| Crystal | Symmetry | Case | Functional | Atomic volume [A^3/atom] | experiment |
|---|---|---|---|---|---|
| rhombohedral IrCo3GeSi3 | R3, rhombohedral | at 7.5 gigapascals | PW91 | 11.7 | - |
| monoclinic ordered GaP0.6As0.4 | Cm, monoclinic | - | GFN1-xTB (tight binding) | 23.0 | - |
| tetragonal YLuSc2O6 | I-42m, tetragonal | - | DFT (PBE) | 12.5 | - |
| Ge | - | - | rev-vdW-DF2 | 23.9 | volume = 22.63 Å³/atom (diffraction) |
| tetragonal AgIn2 | I4/mmm, tetragonal | at 1.5 gigapascals | DFT-LDA | 20.6 | AgIn2 (I4/mcm) at ambient pressure: volume = 22.17 Å³/atom (diffraction) |
| monoclinic GeSiN2O | Cc, monoclinic | - | DFT (PBEsol) | 12.9 | - |
| rhombohedral ordered Ge0.5Si0.5C | R3m, rhombohedral | under biaxial strain of -1% in the (11-20) plane | PET-OMAD-S (machine-learned potential) | 10.9 | - |
| Nb | - | - | DFT (PBE) | 18.1 | volume = 18.07 Å³/atom (diffraction) |
| GeSi3O8 | C2 | -2.4% biaxial strain in the (100) plane | DFT (PBEsol) | 14.1 | - |
| orthorhombic ordered Sn0.5Ge0.5S1.5Se0.5 | Ima2, orthorhombic | under biaxial strain of +1.5% in the (001) plane | PET-OMAD-S (machine-learned potential) | 22.3 | - |
| hexagonal MoP | P-6m2, hexagonal | - | SevenNet-0 (machine-learned potential) | 14.6 | volume = 14.35 Å³/atom (diffraction) |
| orthorhombic TiWSi4 | F222, orthorhombic | - | DFT (PBE) | 13.9 | - |